Crystal  Space group  Case  Functional  Remark  Result  lab value
double perovskite La2MgGeO6  -  (0001)-plane biaxial strain: -3%  WC  -  calculated minimum direct energy gap 4.382 eV  -
Sb2Sc2Se3Te3  R3m  -  r2SCAN+D3(BJ)  -  formation energy from the elements -1.0 eV atom⁻¹  -
RuGaCl6  R-3  +3% biaxial strain in the (0001) plane  CHGNet 0.3.0 (machine-learned potential)  -  E(ε) − E(0) 2.298 meV atom⁻¹; average in-plane stress (σ_xx + σ_yy)/2 (tensile > 0) 0.607 GPa  -
NaMnPO5  P-1  -  DFT-PBEsol  doubtful  orientationally averaged effective hole mass (harmonic average) 1.343 m₀  -
ScNi4As2  P42/mnm  -  DFT-PBEsol  -  formation energy from the elements -0.6 eV atom⁻¹  -
VHf2TaSi4  Pmmm  -  PET-OMAD-S (machine-learned potential)  without LO-TO splitting  top zone-centre optical mode 381 cm⁻¹  -
lithium ruthenium bismuth oxide LiRuBi2O6  R3, no. 146  -  DFT-PBEsol  not the ground state  V/N 12 Å³/atom  -
rock-salt YN  Fm-3m  -  RS-DDH  -  calculated minimum direct energy gap 1.302 eV  smallest direct gap 1.45 eV (powder, optical absorption edge)
TiBiO3  Pm-3m  -  DFT-HSE06  -  calculated band gap 0.0 eV  -
calcium gold cadmium antimonide Ca3Au2Cd2Sb4  P-3m1, no. 164  -  MACE-MPA-0 (machine-learned potential)  without LO-TO splitting  top zone-centre optical mode 164 cm⁻¹  -
SnGe2C3Si2  P1, no. 1  (001)-plane biaxial strain: +2.4%  PET-OMat-S (machine-learned potential)  -  E(ε) − E(0) 12.02 meV atom⁻¹; average in-plane stress (σ_xx + σ_yy)/2 (tensile > 0) 5.284 GPa  -
CH4N2O  P21212, no. 18  pressure: 0.5 GPa  r2SCAN+D3(BJ)  doubtful  lattice parameter a 3.663 angstrom  -